crystal  space group  system  method  remark  volume [Å³/atom]  experimental value
TaNi2 intermetallic  Immm, No. 71  -  LDA  -  12.4  TaNi2 (I4/mmm): volume = 13.11 Å³/atom (diffraction)
manganese iron silicide (Mn2FeSi)  F-43m, No. 216  -  HSE06  not the ground state; doubtful  14.0  -
perovskite KMgF3  Pm-3m  -  PBEsol  -  12.7  volume = 12.67 Å³/atom (diffraction)
sodium rubidium bismuth telluride (NaRbBi2Te4)  C2, No. 5  -  PBEsol  -  37.0  -
TaPt2SSe5  P3m1  -0.8% biaxial strain in the (0001) plane  r2SCAN+D3(BJ)  -  21.3  -
Sr2Ru4Si3Ge  Amm2, No. 38  external pressure of 7.5 GPa  r²SCAN  -  17.2  -
SnSiGe2  R3m, No. 160  external pressure of 2 GPa  GFN1-xTB (tight binding)  -  24.7  -
Pd2AgSn  Fm-3m  -  r²SCAN  -  16.7  -
Hf2Mo  I4/mmm  -  r²SCAN  -  19.8  -
barium strontium telluride (BaSrTe2)  R-3m, No. 166  -  r²SCAN  -  40.8  -
CdGa2GeO6  P-3m1, No. 164  -  r2SCAN+D3(BJ)  -  11.6  -
Rh2ZnMg intermetallic  P4/mmm, No. 123  -  AM05  -  13.9  -
brownmillerite Sr2In2O5  Ima2  +0.8% uniaxial strain along [100]  PET-MAD-S 1.6 (machine-learned potential)  -  15.6  unstrained Sr2In2O5 (Ima2): volume = 15.46 Å³/atom (diffraction)
magnesium sulfide (MgS)  F-43m, No. 216  -  PBEsol  -  22.6  MgS (Fm-3m): volume = 17.61 Å³/atom (diffraction)
CsTiO6I  P312, No. 149  -1% biaxial strain parallel to (0001)  r2SCAN+D3(BJ)  -  17.1  -
Ru2Pt intermetallic  I4/mmm, No. 139  -  PET-OMat-S (machine-learned potential)  -  14.4  -
tantalum titanium carbide (TaTiC)  Pmmn, No. 59  -  PBEsol  -  13.1  -
KTlSeS  Ima2, No. 46  +1.5% uniaxial deformation along [010]  r²SCAN  -  28.3  -
copper vanadium oxide (CuV2O6)  P-1, No. 2  -  HSE06  -  13.1  -
Ti2WIn  P4/mmm  +2% uniaxial strain along [110]  r²SCAN  -  17.5  -
Sn8S3Se4Te  R3m, No. 160  -  PBEsol  -  25.8  -
magnesium zinc oxide (Mg3ZnO4)  Pmmm, No. 47  -2.4% biaxial strain parallel to (001)  rigid-ion Morse (force field)  -  9.1  -
BAl2As2Sb  Pm, No. 6  -  PBEsol  -  21.2  -
titanium zirconium antimonide (TiZrSb)  I4/mmm, No. 139  -  r²SCAN  -  21.0  -
Re7Os intermetallic  P-6m2, No. 187  -  LDA  -  14.1  -
YAl2InO6  R-3  -  PBEsol  -  12.1  -
Cd2Hg4STe5  P3m1, No. 156  -  SOGGA  -  32.4  -
CoNiCd2 intermetallic  P4/mmm, No. 123  -  SevenNet-0 (machine-learned potential)  doubtful: it relaxed to a cell whose proportions differ from the given one's by over 8%  15.2  -
Ru4C2SSe  P-6m2, No. 187  -  HSE03+SOC  -  12.6  -
Mn2PtPd intermetallic  P4/mmm, No. 123  -  r²SCAN  not the ground state  15.0  -
Hg4S3Se  Pmm2, No. 25  -  PET-MAD-S 1.6 (machine-learned potential)  -  27.0  -
zirconium aluminum carbide (Zr3AlC)  Pm-3m, No. 221  -  PET-MAD-S 1.6 (machine-learned potential)  -  18.5  -